First-principles data

We ran PET-OMAD-S (machine-learned potential) on rhombohedral GaAl3O6 (space group R3, #146) ([11-20] axis strained uniaxially by -2%) and found that its V/N is 8.8 Å^3/atom.
When monoclinic CoPdNi2 (space group C2/m, #12) ([100] axis strained uniaxially by -1%) is calculated with PET-OMat-S (machine-learned potential), the V/N is 12.0 Å^3/atom.
When monoclinic ZrSi3O8 (space group Pm, #6) is calculated with MACE-MPA-0 (machine-learned potential), the V/N is 14.2 Å^3/atom.
When orthorhombic WMo (space group Cmmm, #65) ([001] axis strained uniaxially by +1.6%) is calculated with PET-OMat-S (machine-learned potential), the V/N is 16.1 Å^3/atom.
We ran DFT-PBE on SnGe4C (space group P3m1) and found that its V/N is 22.6 Å^3/atom.
When Cu3Au-type HfRh3 (external pressure of 15 GPa) is calculated with PET-OMat-S (machine-learned potential), the V/N is 14.4 Å^3/atom. Experiment gives HfRh3 (Pm-3m) at ambient pressure a volume of 14.96 Å³/atom (diffraction).
We ran PW91 on trigonal Hg6S5Se (space group P3m1, #156) and found that its V/N is 26.7 Å^3/atom.
When orthorhombic In2GaSb2As (space group Imm2, #44) is calculated with PET-OMAD-S (machine-learned potential), the V/N is 30.4 Å^3/atom.
When hexagonal Au2In (space group P6_3/mmc, #194) (external pressure of 10 GPa) is calculated with DFT-PBE, the V/N is 18.2 Å^3/atom.
When tetragonal RuNiAl2 (space group P4/mmm, #123) is calculated with DFT-PBE, the V/N is 12.9 Å^3/atom.
We ran DFT-PBE on PtAuIn2Ge2 (space group R-3m) (-0.8% uniaxial strain along [11-20]) and found that its V/N is 22.0 Å^3/atom.
When CoNi3Sn8 (space group P4/mmm) is calculated with SevenNet-l3i5 (machine-learned potential), the V/N is 20.8 Å^3/atom.
When β-tridymite SiO2 is calculated with DFT-PBE, the V/N is 17.3 Å^3/atom. In experiments on it, the volume is 15.23 Å³/atom (diffraction).
We ran PET-MAD-S 1.6 (machine-learned potential) on trigonal MgSiN2 (space group P3m1, #156) and found that its V/N is 10.8 Å^3/atom.
When monoclinic InGaO3 (space group Cm, #8) ([010] axis strained uniaxially by +0.75%) is calculated with PET-OMat-S (machine-learned potential), the V/N is 12.8 Å^3/atom. Measurements on unstrained InGaO3 (P63/mmc) find a volume of 11.42 Å³/atom (diffraction).
When B2 CoFe (space group Pm-3m, #221) is calculated with SevenNet-l3i5 (machine-learned potential), the V/N is 11.5 Å^3/atom. Measurements on it find a volume of 11.66 Å³/atom (diffraction).
We ran DFT-PBE on monoclinic CoNiGeSi (space group P2_1, #4) ((010) biaxial strain, ε = -0.5%) and found that its V/N is 11.9 Å^3/atom.
When ScInN2 (space group R-3m) (+3% biaxial strain in the (10-10) plane) is calculated with DFT-PBE, the V/N is 12.9 Å^3/atom.
When zinc-blende NbN (space group F-43m) is calculated with AM05, the V/N is 13.4 Å^3/atom. In experiments on NbN (Fm-3m), the volume is 10.57 Å³/atom (diffraction).
When CrTaNbC3 (space group P3m1) is calculated with DFT (LDA), the V/N is 10.0 Å^3/atom.
We ran PET-OMat-S (machine-learned potential) on monoclinic Pt2Ni2SiGe3 (space group Pm, #6) and found that its V/N is 14.9 Å^3/atom.
When trigonal VHf2Se6 (space group P-3m1, #164) is calculated with rev-vdW-DF2, the V/N is 23.2 Å^3/atom.
We ran DFT (LDA) on B1 LiCl and found that its V/N is 15.3 Å^3/atom. In experiments on it, the volume is 17.00 Å³/atom (diffraction).
When monoclinic Ba2LaNbO6 (space group C2/m, #12) ((010) biaxial strain, ε = -0.75%) is calculated with DFT-PBEsol, the V/N is 15.7 Å^3/atom. When unstrained Ba2LaNbO6 (C2/m) is measured, the volume is 15.61 Å³/atom (300 K, diffraction).